SnCd3SeTe3 (space group R3m); DFT (r2SCAN); D(E) averaged from about 0.2 eV below to about 0.2 eV above EF 0.144 states/eV per atom
Ag2SiS3 (space group Cc); hybrid DFT (HSE06); lowest optical-branch frequency at the BZ center (negative for an imaginary mode) 27.26 cm-1
Ca2Os2Ge2C (space group C2/m); DFT (PBEsol); lowest optical-branch frequency at the BZ center (negative for an imaginary mode) 104.1 cm-1
W2Mo4RuRh (space group Pmmm); PET-OMAD-S (machine-learned potential); Voigt–Reuss–Hill shear modulus 96.72 GPa; Hill-averaged Young's modulus 259.7 GPa; VRH Poisson's ratio 0.343; longitudinal sound speed in the polycrystalline material 5.537 km s⁻¹; speed of sound (shear waves, polycrystal) 2.710 km s⁻¹; θD from elastic constants 367.0 K
K2Na2Cu4Te3Se (space group Cm); r2SCAN+D3(BJ); volume per atom 24.2 Å³/atom
CaFePtSi2 (space group I-4m2); DFT (r2SCAN); enthalpy of formation -0.67 eV/atom
In4N3Sb (space group R3m); HSEsol; D(E) averaged from about 0.2 eV below to about 0.2 eV above EF 0.149 states/eV per atom
Cd3N2 (space group C2/m), on the lattice of Ca3N2; r2SCAN+D4; theoretical band gap 0.00 eV
Sc2GaAlN4 (space group P4/mmm); optB88-vdW; theoretical band gap 0.17 eV
LaPtGe3 (space group I4mm), -1.5% uniaxial strain along [001]; DFT (PBEsol); lowest optical-branch frequency at the BZ center (negative for an imaginary mode) 78.48 cm-1
Ni2In-type BaF2; LAK; theoretical band gap 6.68 eV [experiment: BaF2 (Fm-3m): band gap 10.5 eV]
ScSeH (space group P-6m2); DFT (LDA); volume per atom 13.0 Å³/atom
Na3SbS4 (space group P-43m); M11-L; theoretical minimum direct band gap 1.474 eV
AgTlGeCl6 (space group P312); DFT (PBEsol); directionally averaged hole effective mass (harmonic mean) 1.401 m₀; Voigt–Reuss–Hill shear modulus 5.29 GPa; Hill-averaged Young's modulus 14.54 GPa; elastic stiffness coefficient c11 34.56 GPa; elastic stiffness coefficient c12 24.47 GPa
NiSe2 (space group P-3m1); HSEsol; theoretical band gap 0.00 eV
Rb3BrI2 (space group P-3m1); HSE12; theoretical minimum direct band gap 5.077 eV